r2SCAN predicts that Co₁₈Ni₈Sn in Im-3m, no. 229 has an average volume per atom of 11.3 Å³/atom.
r2SCAN gives YMnC in P4₂/nnm, no. 134 an average volume per atom of 16.6 Å³/atom.
r2SCAN gives bismuth(III) oxide in P-3m1, no. 164 an average volume per atom of 15.3 Å³/atom. Measurements on Bi2O3 (P-421c) find a volume of 16.88 Å³/atom (diffraction).
r²SCAN+rVV10 gives CdGeN2 in Pna21 an average volume per atom of 13.0 Å³/atom.
r2SCAN predicts that Sc₃Si in Pnma, no. 62 has an average volume per atom of 21.9 Å³/atom.
r²SCAN+rVV10 gives GeMo₂O₇ in Cmmm, no. 65 an average volume per atom of 12.4 Å³/atom.
r2SCAN gives CaAuInO₄ in C2/c, no. 15 an average volume per atom of 13.8 Å³/atom.
r2SCAN predicts that Ta₂RuSi in P4₂/n, no. 86 has an average volume per atom of 15.6 Å³/atom.
r2SCAN predicts that TaMn6Pd in Amm2 has an average volume per atom of 14.8 Å³/atom.
r2SCAN gives LaFe₄Ga₈ in I4/mmm, no. 139 an average volume per atom of 15.4 Å³/atom.
r²SCAN+U+rVV10 gives InCrBr7 in P63/mmc an average volume per atom of 31.6 Å³/atom.
r2SCAN gives Cu3Si in Pmmn an average volume per atom of 11.6 Å³/atom.
r2SCAN predicts that Co₃Pd₉Te₈ in R32, no. 155 has an average volume per atom of 20.9 Å³/atom.
r2SCAN gives ZrFeSi in Pnma, no. 62 (no spin) an average volume per atom of 14.7 Å³/atom.
r2SCAN predicts that LiNd₂RuO₆ in P2₁/c, no. 14 has an average volume per atom of 12.0 Å³/atom.
r²SCAN+U+rVV10 predicts that Zn₂VO(AsO₄)₂ in Cc, no. 9 has an average volume per atom of 13.6 Å³/atom.